First-principles data

monoclinic ZrMo₂Se₄Te₂ (#8), -1.5% isotropic strain within the (010) plane; HSE06 hybrid DFT; calculated band gap 0.39 eV
CuPS3 (P42/mnm); DFT (PBEsol); calculated band gap 1.17 eV; vs observed: band gap 2.2 eV (298 K, UV-vis diffuse reflectance)
alpha-TeVO₄, +1.5% isotropic strain within the (100) plane; HSEsol; calculated band gap 2.44 eV
triclinic Zn₂CdHg₂Se₂Te₃ (#1), ordering with Cm symmetry, 54% of pairs unlike; HSE06 hybrid DFT; calculated band gap 1.00 eV
tetragonal AgCu₂GaTe₄ (#121), +2% isotropic strain within the (001) plane; DFT (PBEsol); calculated band gap 0.00 eV
hexagonal ScInS₂ (#194), -1% isotropic strain within the (10-10) plane; DD-r²SCANH+SOC; calculated band gap 1.01 eV
monoclinic Ni₃Cu₂Co₂ (#12); PBEsol+DMFT; calculated band gap 0.00 eV
SnSTe (P21/m); HSE06 hybrid DFT; calculated band gap 0.00 eV